DFT results

r²SCAN+rVV10 gives rubidium tetrabromopalladate (#64) a ρ_calc of 4.30 g/cm³, a formation energy ΔE_cp relative to the most competing phases of 1 meV per atom and an energy of cohesion of 3.05 eV atom⁻¹.
r2SCAN predicts that LaMn2Be2 (I4/mmm) has a magnetization M of 0.00 μ_B/atom.
PBE gives Gd2RhPd3Sn2 (#160) a largest atom-resolved magnetic moment of 6.95 μ_B, a μ_0M_s of 0.00 T, an abs((N_↑ − N_↓)/(N_↑ + N_↓)) at E_F of 1 % and an E(lowest non-FM order) − E(FM) of -4 meV per magnetic atom.
HSE06 gives NaAgO2 (#12) a computed direct gap E_g^dir of 2.68 eV.
r²SCAN+rVV10 predicts that K2MgI4 (#65) has a ΔE_f of -1.44 eV atom⁻¹.
r²SCAN+U predicts that NaLi2FeF6 (#163) has a ρ_calc of 3.02 g/cm³ and a formation energy ΔE_cp relative to the most competing phases of 39 meV per atom.
r2SCAN gives copper indium sulfide (#33) an average volume per atom of 21.2 Å3/atom. In the lab, CuInS2 (I-42d) shows a volume of 21.22 Å³/atom (diffraction).
r²SCAN+rVV10 predicts that TlBiPd2O6 (#66) has a K_0 of 171 GPa.